Calculated properties

When orthorhombic perovskite BaTiO3 ((010) in-plane biaxial strain of +1.5%, no out-of-plane cell relaxation) is calculated with GLLB-SC, the calculated smallest direct gap is 4.443 eV. Experiment gives unstrained BaTiO3 (tetragonal, P4mm) a smallest direct gap of 3.13 eV (single crystal, 298 K, from k^2 extrapolation, optical absorption edge). When rhombohedral ordered In0.25Ga0.75P (space group R3m, No. 160) is calculated with GW (G0W0 from PBE), the calculated smallest direct gap is 1.913 eV. We ran r²SCAN on SnSe2 (space group Fd-3m) and found that its calculated smallest direct gap is 0.802 eV. Measurements on SnSe2 (CdI2 type (C6), P-3m1) find a smallest direct gap of 1.62 eV (direct transition, optical absorption). When ZrSi2O6 (space group C222) (+4.5% shear strain between [001] and [100]) is calculated with PBE0@PBE, the calculated smallest direct gap is 7.712 eV. When rock-salt RbI (space group Fm-3m) is calculated with r²SCAN, the calculated smallest direct gap is 4.450 eV. When it is measured, the band gap is 6.3 eV (rock salt, mostly low-temperature values). We ran PBE0 on cubic ZrO2 (space group Fm-3m, No. 225) (3 GPa) and found that its calculated smallest direct gap is 6.258 eV. When ZrO2 (monoclinic, P21/c) at ambient pressure is measured, the smallest direct gap is 5.3 eV (electron energy loss spectroscopy). When cubic Na3YBr6 (space group Fm-3m, No. 225) (2 GPa) is calculated with GLLB-SC, the calculated smallest direct gap is 7.107 eV. We ran DFT-LDA on monoclinic Na2CaSnO4 (space group C2/m, No. 12) (biaxially strained by +1.6% in the (010) plane) and found that its calculated smallest direct gap is 1.889 eV.